DFT results

Q: What does HSE give for CoSi2 in I4/mcm?
A: The volume is 11.7 Å³/atom.
Experiment gives CoSi2 (Fm-3m) a volume of 12.87 Å³/atom (diffraction).

Task: estimate the HSE result for AgAuCs<sub>2</sub>S<sub>4</sub>Ti in C222, No. 21.
Answer: calculated band gap 2.18 eV

Q: What does GGA-PBEsol give for LiNaS<sub>4</sub>Ta<sub>2</sub> in P-3m1, No. 164?
A: The calculated smallest direct gap is 1.511 eV.

Q: What does MACE-MPA-0 (machine-learned potential) give for Cu<sub>4</sub>Mo in R-3m, No. 166 (lattice fixed to that of MoPd<sub>4</sub>)?
A: The lowest optical phonon at the zone centre (negative if imaginary) is 47.23 cm⁻¹.

Task: estimate the GGA-PBEsol result for Al<sub>3</sub>As<sub>2</sub>BN<sub>2</sub> in Cm, No. 8.
Answer: formation energy -0.55 eV/atom

Task: estimate the HSE result for KRbCdFCl3 in Imm2.
Answer: electron effective mass 0.46 m_e

Q: What does GGA-PBEsol give for AuCuPd<sub>4</sub>Sn<sub>2</sub> in Amm2, No. 38?
A: The volume is 15.8 Å³/atom.

Task: estimate the PET-OMat-S+D3(BJ) (machine-learned potential) result for Mg<sub>2</sub>N<sub>4</sub>SiSn in I-42m, No. 121 (under uniaxial strain of -1.5% in the [100] direction).
Answer: volume 12.1 Å³/atom